EuRu2As2 [I4/mmm] by r²SCAN -> total magnetic moment per atom 1.4 μ_B/atom [expt.: saturation moment per atom 1.352 μB (polycrystal, 2 K, SQUID magnetometry in 10 kOe)]
YZnPO [R-3m] by r2SCAN+rVV10 -> total magnetic moment per atom 0.0 μ_B/atom
Cs2Zn3F8 [Cmmm] by r²SCAN -> total magnetic moment per atom 0.0 μ_B/atom
Cu2SiSe2S [Cmc2_1] by B3LYP -> total magnetic moment per atom 0.0 μ_B/atom
SrCaF4 [Cmc2_1] by r2SCAN+rVV10 -> total magnetic moment per atom 0.0 μ_B/atom
cobalt(II) orthovanadate [Cmce] by r2SCAN+U -> total magnetic moment per atom 0.7 μ_B/atom
Cs2InBr5 [Pnma] by r2SCAN+rVV10 -> total magnetic moment per atom 0.0 μ_B/atom
CdAlBiTe [Pca21] by r²SCAN -> total magnetic moment per atom 0.0 μ_B/atom
ErFe8Al4 [I4/mmm] by r²SCAN (remark: 4f moments left out) -> total magnetic moment per atom 1.5 μ_B/atom
Sb2TeSe2 [R3m] by HSE06+D3 -> total magnetic moment per atom 0.0 μ_B/atom
Pd(HF2)F4 [C2/m] by r²SCAN -> total magnetic moment per atom 0.0 μ_B/atom
Cs3CoBr5 [I4/mcm] by r2SCAN+U (remark: the magnetic order is undecided) -> total magnetic moment per atom 0.3 μ_B/atom
Y4InTe3 [Cmmm] by r2SCAN+rVV10 -> total magnetic moment per atom 0.0 μ_B/atom
AgAuTe4 [P2/c] by r2SCAN+rVV10 -> total magnetic moment per atom 0.0 μ_B/atom
OsSi2 [Cmce] by r²SCAN -> total magnetic moment per atom 0.0 μ_B/atom
Ta3NbV4O20 [Pm] by r2SCAN+rVV10 -> total magnetic moment per atom 0.0 μ_B/atom
zinc titanium nitride [P3m1] by r²SCAN -> total magnetic moment per atom 0.0 μ_B/atom
ZrV3O9 [Cc] by r2SCAN+U (remark: the magnetic order is undecided) -> total magnetic moment per atom 0.1 μ_B/atom
Sr2PBr [R-3m] by r2SCAN+rVV10 -> total magnetic moment per atom 0.0 μ_B/atom
Sn2WO5 [P2_1/c] by HSE06+D3 -> total magnetic moment per atom 0.0 μ_B/atom
CrP2Se6 [R3] by r²SCAN -> total magnetic moment per atom 0.2 μ_B/atom
Cu2CdSnTeSe3 [Cm] by HSE06 -> total magnetic moment per atom 0.0 μ_B/atom
ZnPdF6 [R-3] by r²SCAN -> total magnetic moment per atom 0.0 μ_B/atom
Sc5Se8 [C2/m] by r²SCAN -> total magnetic moment per atom 0.0 μ_B/atom
AgCu2NbSe4 [P-42m] by r2SCAN+rVV10 -> total magnetic moment per atom 0.0 μ_B/atom
Ta2Te3 [C2/m] by r2SCAN+rVV10 -> total magnetic moment per atom 0.0 μ_B/atom
Sc2Cu5Ga3 [Cmc2_1] by r²SCAN -> total magnetic moment per atom 0.0 μ_B/atom
Sc2Si [Pnma] by optB86b-vdW -> total magnetic moment per atom 0.0 μ_B/atom
MnFeSi2 [P2_1] by r²SCAN -> total magnetic moment per atom 0.8 μ_B/atom
ZrMo2O8 [C2/c] by r²SCAN -> total magnetic moment per atom 0.0 μ_B/atom
BiMn2O6 [P-31m] by r²SCAN -> total magnetic moment per atom 0.6 μ_B/atom
Mn3SnH [Pm-3m] by r²SCAN -> total magnetic moment per atom 0.0 μ_B/atom